compound  symmetry  system  method  remark  work function Φ [eV]  experimental value
MgYPd(10-10) surface  No. 189  slab thickness = 19.2 Å  GGA-PBEsol  -  3.17  -
HPbOI  -  P on the O site in a sheet, with 25% phosphorus  TASK  doubtful  4.63  -
Pt2Cu3Al2  R3m  (11-20) surface, 5.5 Å film  r²SCAN  -  4.50  -
Pd5Ni(110) surface  No. 123  slab thickness = 5.8 Å  BEEF-vdW  -  5.22  -
PtPd3P  C2/m  (100) surface, 10.9 Å film  r2SCAN+SOC  -  4.70  -
Zr2RhNi6(001) surface  No. 12  slab thickness = 12.0 Å  GGA-PBEsol  -  4.92  -
La2IrPd(110) surface  No. 123  slab thickness = 7.6 Å  r2SCAN+SOC  -  2.97  -
YAuAgAl(110) surface  No. 216  slab thickness = 4.8 Å  r²SCAN  -  3.39  -
AgCu2Zn3  P4/mmm  (110) surface, 8.0 Å film  HSE06  -  4.44  -
CaNiPN(100) surface  No. 129  slab thickness = 9.0 Å  HSEsol  -  3.27  -
Y6AlTe2(10-10) surface  No. 189  slab thickness = 7.1 Å  r²SCAN  -  3.03  -
RhAuIn4(101) surface  No. 123  slab thickness = 3.7 Å  r2SCAN+SOC  -  4.04  -
SrRhAs  P213  (001) surface, 9.7 Å film  r²SCAN  -  3.40  -
Mg6PtAg2  P-3m1  (10-10) surface, 8.1 Å film  GGA-PBEsol  doubtful: the cells may differ in a second way, such as a distortion that only some of them made, so their differences needn't come from the stated change  3.78  -
CaLaNi4Ge2(11-20) surface  No. 187  slab thickness = 10.2 Å  r²SCAN  -  3.59  -
NbV2(10-10) surface  No. 194  slab thickness = 4.4 Å  r2SCAN+SOC  -  4.10  -
Pd4Cu5  I4/mmm  (100) surface, 8.0 Å film  WC  -  4.53  -
Zr3TiRh4(110) surface  No. 123  slab thickness = 6.6 Å  r²SCAN  -  3.91  -
ScAuAg  -  (100)-oriented slab, approx. thickness 9 Å, Cu instead of the outermost Ag  HISS+SOC  -  3.87  -
A15 Cr(001) surface  -  slab thickness = 8.4 Å  HSE06  -  5.03  Cr (Im-3m): work function 4.4 eV (Richardson-Dushman fit, thermionic emission)
Pd2CuIn(11-20) surface  No. 156  slab thickness = 4.4 Å  r²SCAN  -  4.44  -
Nb4Au  C2/m  (001) surface, 10.8 Å film  r²SCAN  -  3.69  -
Ti2SiAsTe2  -  neutral As-on-Ti antisite defect in a sheet, calculated in a cell of 24 atoms  BEEF-vdW  doubtful  4.79  -
Ag2CrBr6  No. 148  freestanding sheet, 1 monolayer  rev-vdW-DF2  -  6.40  -
Y2ScRh3  -  (010)-oriented slab, ≈14-Å-thick layer, film plane {110} in the underlying cubic frame  BEEF-vdW  -  3.58  -
ZrCuSiP(100) surface  No. 129  slab thickness = 3.6 Å  GGA-PBEsol  -  4.63  -
LaNiBN(100) surface  No. 129  slab thickness = 3.7 Å  GGA-PBEsol  -  2.81  -
Mg4PtPdGe2  -  (11-20) film, about 9 Å thick  r²SCAN  doubtful  4.14  -
RhCu(101) surface  No. 141  slab thickness = 9.9 Å  mBEEF  -  4.85  -
CaRuSn  -  (100) film, about 9 Å thick (on the ordered crystal's own axes), with Cd for the outermost Ca  GGA-PBEsol  doubtful: a label or description may not fit the structure that was computed  4.33  -
Fe(001) surface  No. 225  slab thickness = 10.2 Å  LDA  doubtful  5.12  Fe (Im-3m): work function 4.67 eV ((001) face)
HfTi2Se(010) surface  No. 63  slab thickness = 14.6 Å  HSE06  -  3.52  -